{"compound": "cubic CsRbHfI6", "space_group": "F-43m", "method": "DFT (PBEsol)", "remark": "doubtful", "conduction-band effective mass [m_e]": 0.90}
{"compound": "rhombohedral La4Y2O9", "space_group": "R3", "system": "+0.5% biaxial strain in the (0001) plane", "method": "DFT (PBE)", "conduction-band effective mass [m_e]": 1.14}
{"compound": "trigonal Ga2PAs", "space_group": "P3m1", "system": "on the lattice of Al2PAs", "method": "DFT (PBE)", "conduction-band effective mass [m_e]": 0.10}
{"compound": "orthorhombic Nb2O5", "space_group": "Cmmm", "system": "+2% uniaxial strain along [001]", "method": "DFT (PBE)", "remark": "doubtful", "conduction-band effective mass [m_e]": 0.38, "experiment": "unstrained Nb2O5 (phase not stated): electron mass 3 m_e (density-of-states)"}
{"compound": "orthorhombic Ga2B3P5", "space_group": "Imm2", "system": "-2.4% uniaxial strain along [001]", "method": "r2SCAN meta-GGA", "conduction-band effective mass [m_e]": 0.30}
{"compound": "rutile SnO2", "space_group": "P42/mnm", "method": "DFT (PBEsol)", "conduction-band effective mass [m_e]": 0.16, "experiment": "electron mass 0.3 m_e (density-of-states)"}
{"compound": "SiGeO4", "space_group": "P21/c", "system": "+2.25% biaxial strain in the (001) plane", "method": "mBJ", "conduction-band effective mass [m_e]": 0.40}
{"compound": "monoclinic HfO2", "space_group": "P21/c", "system": "+2% biaxial strain in the (001) plane", "method": "DFT (PBE)", "conduction-band effective mass [m_e]": 1.52}
{"compound": "HfSiO4", "space_group": "Imm2", "system": "on the lattice of GeSiO4", "method": "DFT (PBEsol)", "conduction-band effective mass [m_e]": 0.65}
{"compound": "InP", "system": "+1.5% uniaxial strain along [110]", "method": "r2SCAN meta-GGA", "conduction-band effective mass [m_e]": 0.07, "experiment": "unstrained InP (zincblende, F-43m): electron mass 0.08 m_e (298 K)"}
{"compound": "orthorhombic Pb3ZrTi2O9", "space_group": "Pmm2", "method": "r2SCAN meta-GGA", "remark": "doubtful", "conduction-band effective mass [m_e]": 1.22}
{"compound": "monoclinic GaScO3", "space_group": "C2/m", "method": "optB88-vdW", "conduction-band effective mass [m_e]": 1.19}
{"compound": "cubic perovskite PbSnO3", "method": "DFT (PBE)", "conduction-band effective mass [m_e]": 0.20}
{"compound": "tetragonal Cs2Pb2Cl3Br3", "space_group": "P-4m2", "system": "+2% biaxial strain in the (001) plane", "method": "DFT (PBEsol)", "conduction-band effective mass [m_e]": 0.26}
{"compound": "α-KBH4", "space_group": "F-43m", "system": "-1% uniaxial strain along [110]", "method": "WC", "remark": "doubtful", "conduction-band effective mass [m_e]": 0.65}
{"compound": "cubic perovskite CsSnBr3", "method": "GLLB-SC", "conduction-band effective mass [m_e]": 0.15}
{"compound": "monoclinic ScGa2BP4", "space_group": "Pm", "method": "DFT (PBE)", "remark": "doubtful", "conduction-band effective mass [m_e]": 0.48}
{"compound": "brannerite-type ZnV2O6", "system": "-3.6% uniaxial strain along [010], other dimensions held", "method": "DFT (PBEsol)", "remark": "doubtful", "conduction-band effective mass [m_e]": 1.42}
{"compound": "In2O3", "space_group": "Pbca", "method": "r2SCAN meta-GGA", "conduction-band effective mass [m_e]": 0.18, "experiment": "In2O3 (Ia-3): electron mass 0.3 m_e (crystalline)"}
{"compound": "Ge3SiO8", "space_group": "C2/m", "system": "-1.6% uniaxial strain along [001]", "method": "rev-vdW-DF2", "conduction-band effective mass [m_e]": 0.28}
{"compound": "defect chalcopyrite CdGa2Se4", "space_group": "I-4", "method": "mBJ", "conduction-band effective mass [m_e]": 0.22, "experiment": "electron mass 0.14 m_e (single crystal, 13 K, analysis of measured exciton spectra)"}
{"compound": "CuAu-ordered GaAlAs2", "space_group": "P-4m2", "method": "DFT (PBEsol)", "remark": "doubtful", "conduction-band effective mass [m_e]": 0.08}
{"compound": "γ-Zn3P2O8", "space_group": "P21/c", "system": "-1% uniaxial strain along [010]", "method": "DFT-LDA", "conduction-band effective mass [m_e]": 0.42}
{"compound": "trigonal Ga4Se3S", "space_group": "P3m1", "method": "DFT-LDA", "conduction-band effective mass [m_e]": 0.13}
{"compound": "tetragonal LuAgS2", "space_group": "I41/amd", "method": "r2SCAN meta-GGA", "conduction-band effective mass [m_e]": 0.29}
{"compound": "PtSe2", "system": "2D form, +0.5% uniaxial strain in its plane, at right angles to a shortest lattice vector", "method": "GFN1-xTB (tight binding)", "remark": "doubtful", "conduction-band effective mass [m_e]": 0.44}
{"compound": "monoclinic InGaAl2S6", "space_group": "Cm", "method": "MS2", "remark": "doubtful", "conduction-band effective mass [m_e]": 0.47}
{"compound": "triclinic Li4TeO5", "space_group": "P-1", "system": "-3% biaxial strain in the (010) plane", "method": "DFT (PBE)", "conduction-band effective mass [m_e]": 0.68}
{"compound": "orthorhombic HfZrO4", "space_group": "Cmmm", "system": "+1.5% biaxial strain in the (001) plane", "method": "DFT (PBE)", "remark": "doubtful", "conduction-band effective mass [m_e]": 0.83}
{"compound": "scheelite NaReO4", "system": "on the lattice of AgReO4", "method": "DFT (PBEsol)", "conduction-band effective mass [m_e]": 2.95}
{"compound": "trigonal Sc3C2I", "space_group": "P-3m1", "method": "TASK", "conduction-band effective mass [m_e]": 0.58}
{"compound": "wurtzite MgTe", "space_group": "P63mc", "method": "r2SCAN meta-GGA", "conduction-band effective mass [m_e]": 0.20}